Calculated properties

Formula, Symmetry, System, Functional, Remark, Result, expt.
Ba2Pt3AuSb4, P-4m2, -, r²SCAN+rVV10, -, Vzz(Au) -6.96 ×10²¹ V/m²; ηQ(Au) 0.00, -
Hf2V3Cr, R-3m, -, DFT (r2SCAN), -, spin wave stiffness D 1670 meV Å²; micromagnetic exchange stiffness 13 pJ/m, -
C12H13BF2O4, P-1, -, r²SCAN+rVV10 shifted to the HSE06 gap, -, Abbe number Vd 9.8, -
Ba1 Fe2 O1 S2, Pmmn, "neutral Ba vacancy, μ_Ba at the Ba-rich limit", DFT (r2SCAN), -, defect formation enthalpy ΔHf 4.17 eV, -
Al1 B2 Mn1 O8 Pb2, P2_1/c, -, r²SCAN+SOC, -, magnetocrystalline anisotropy K 0.13 MJ/m³; MAE 0.14 meV per magnetic atom; magnetocrystalline anisotropy field μ₀H_A 1.2 T; magnetic hardness parameter 1.48; theoretical limit of the magnetic energy product (BH)_max 15 kJ/m³, -
tetragonal TiAlN2(001) [rock salt (100)]/tetragonal NbP(001), -, -, r²SCAN+rVV10, the work of separation and contact potential missed their lab checks, separation work 1.92 J m⁻²; Φ(TiAlN2) − Φ(NbP) -2.86 eV, -
Cr1 Mo4, I4/m, -, r²SCAN+SOC, -, Cr orbital magnetic moment (spin quantization axis along c) -0.006 μ_B; local orbital moment on Cr for spin quantisation along the a axis -0.005 μ_B, -
Co13 Cr3, Amm2, -, r²SCAN+SOC, -, magnetocrystalline anisotropy K 0.028 MJ/m³; MAE 0.0019 meV per magnetic atom, -
wurtzite BeO, -, Li replacing Be next to Li replacing Be, hybrid DFT (HSE06), the host may rearrange around Li_Be–Li_Be(+1); shallow levels aren't counted, maximum stable defect charge q 1 e, -
La2Rh3IrP4, P-4m2, -, DFT (r2SCAN), -, magnitude of the Ir quadrupole coupling constant 355 MHz; highest Ir NQR frequency 178 MHz, -
Cr1 O4 Sr1, P2_1/c, based on the r2SCAN crystal structure, G0W0 from HSE06, -, computed band-gap energy 5.37 eV, "band gap 2.45 eV (monazite-type, optical absorption)"
Ca5 Mn1 P4, Cm, -, DFT (r2SCAN), -, √⟨u_a²⟩ of Ca at 298 K 0.113 Å; root mean square displacement (RMSD) of Ca along the crystallographic b axis at 298 K 0.101 Å; 298 K rms displacement ⟨u_c²⟩^(1/2) of calcium atoms 0.120 Å; √⟨u_a²⟩ of Mn at 298 K 0.100 Å; root mean square displacement (RMSD) of Mn along the crystallographic b axis at 298 K 0.091 Å; 298 K rms displacement ⟨u_c²⟩^(1/2) of manganese atoms 0.102 Å, -
ScVRh4Ga2, P4/mmm, -, r²SCAN+SOC, -, local orbital moment on V for spin quantisation along the a axis -0.021 μ_B; local orbital moment on Rh for spin quantisation along the a axis -0.004 μ_B, -
RhPt3Ga, Cmcm, -, DFT (r2SCAN), -, ηQ(Rh) 0.33, -
Ir1 Rh3 Sc4, I4/mmm, -, DFT (r2SCAN), -, magnitude of the Ir quadrupole coupling constant 14.8 MHz; highest Ir NQR frequency 7.41 MHz, -
Ca3 Ga2 P4, Pnnm, -, DFT (r2SCAN), -, polaron mass for holes 0.52 m0, -
AuI, P42/ncm, -, HSE06+SOC, -, undoped electrical conductivity over relaxation time along the a axis at 900 K 5.1e-05 ×10¹⁸ per Ω m s; c-axis electrical conductivity per relaxation time σ/τ of the undoped material at 900 K 3.1e-05 ×10¹⁸ per Ω m s, -
Ca1 N1 Ni1, P4_2/mmc, -, DFT (r2SCAN), -, g(EF) 0.048 per eV per atom, -
Au2 Sn1 Y2, P4_2/mnm, -, DFT (r2SCAN), -, Vzz(Au) -10.5 ×10²¹ V/m²; ηQ(Au) 0.15; magnitude of the Au quadrupole coupling constant 139 MHz; highest Au NQR frequency 69.5 MHz, -
Cs2 O6 Pt1 Te1, P-3m1, at T = 300 K, DFT (r2SCAN), -, % of heat-carrying phonon scattering from 4ph processes 19, -
La2MgTiO6, P21/c, on the r2SCAN structure, "G0W0 from r²SCAN, plus r²SCAN's shift by spin-orbit coupling", -, computed minimum direct band gap 5.21 eV, -
cubic CaSe(100)/cubic PbSe(100) heterostructure, -, -, r²SCAN+rVV10 with HSE06 band edges, this method missed its lab check, CBO (CaSe relative to PbSe) 1.56 eV, -
stannite-type Cu2ZnSnSe4, -, holes, HSE06+SOC, -, (PF/τ)_max (300 K) 10 ×10¹⁰ W/(m K² s); (PF/τ)_max (600 K) 35 ×10¹⁰ W/(m K² s); (PF/τ)_max (900 K) 66 ×10¹⁰ W/(m K² s), -
ilmenite-type LiNbO3, -, Nb on the Li site, r²SCAN with HSE06 band edges, further charges may be stable, (+/2-) CTL above the VBM 4.56 eV; (+/2-) CTL below the CBM 0.94 eV; (2-/3-) CTL above the VBM 4.84 eV; (2-/3-) CTL below the CBM 0.65 eV; (3-/4-) CTL above the VBM 5.03 eV; (3-/4-) CTL below the CBM 0.46 eV, -
CaAgAu2, P4/mmm, -, DFT (r2SCAN), -, highest Au NQR frequency 45.8 MHz, -
Fe1 Ir2 Rh5, I4/mmm, -, r²SCAN+SOC, -, Fe orbital moment for magnetization along [0 1 0.13] 0.056 μ_B; Ir orbital moment for magnetization along [0 1 0.13] 0.008 μ_B; local orbital moment on Fe for spin quantisation along the a axis 0.047 μ_B; local orbital moment on Ir for spin quantisation along the a axis 0.002 μ_B, -
Ge3 Ru2, P-4c2, based on the r2SCAN crystal structure, "G0W0 from r²SCAN, plus r²SCAN's shift by spin-orbit coupling", -, computed band-gap energy 0.62 eV, "band gap 0.34 eV (high-temperature, thermal gap)"
Ca1 Cu1 Ir1, Imma, -, DFT (r2SCAN), -, energy of the lowest-lying plasmon 11.70 eV, -
BaSrAu, I4mm, -, r²SCAN+rVV10, -, magnetic moment 0.00 μB/atom, -
O3 Sm2, P-3m1, -, DFT (r2SCAN), -, formation energy per atom -3.71 eV/atom, "O3 Sm2 (B-type monoclinic, C2/m): formation enthalpy -1815.4 kJ/mol"
Au2 Ga2 Hf1 Sc1, P-6m2, 197Au Mössbauer spectrum, DFT (r2SCAN), -, QS(Au) 2.42 mm/s; Vzz(Au) 22.8 ×10²¹ V/m²; ηQ(Au) 0.00, -
cubic MgAl2O4(110)/orthorhombic BiInO3(100) heterostructure, -, -, r²SCAN+rVV10 with HSE06 band edges, this method missed its lab check, CBO (MgAl2O4 relative to BiInO3) 2.67 eV, -